PET-OMat-S (machine-learned potential) gives ordered Al₀.₂₅Ga₀.₇₅Sb (P4̄3m) a bulk modulus of 47 GPa.
AM05 gives Nb-site Ta (Ta_Nb) in anti-NiAs-type NbN (1/18 substitution) a density of states within about 0.4 eV of the Fermi level of 0.214 states/eV per atom.
DFT-LDA predicts that Bi-site Pb (Pb_Bi) in beta-Bi₂Ti₄O₁₁ (1/4 substitution) (remark: doubtful: it includes the strain energy of another functional's geometry) has a substitution energy of 1.13 eV.
DFT (PBE) predicts that LiTaO₃ (Cmcm) has a volume of 14.5 Å³/atom. As measured, LiTaO3 (R3c) has a volume of 10.56 Å³/atom (diffraction).
DFT (PBEsol) predicts that MgGeN2 (P3m1) has a lattice constant a of 3.209 Å, a lattice constant c of 5.369 Å, a density of 4.333 g/cm³ and a mean distance to the nearest neighbour of 1.875 Å. As measured, MgGeN2 (Pna21) has a density of 4.41 g/cm³ (X-ray density, X-ray powder diffraction).
r²SCAN+rVV10 gives Ge2BiGaTe5 (P3m1) a density of states within about 0.4 eV of the Fermi level of 0.311 states/eV per atom.
HSE06 hybrid DFT predicts that ZrSnS4 (P2/m) has a calculated smallest direct gap of 1.476 eV.
DFT-LDA gives CuAlTi₂O₆ (R3) a volume of 9.5 Å³/atom.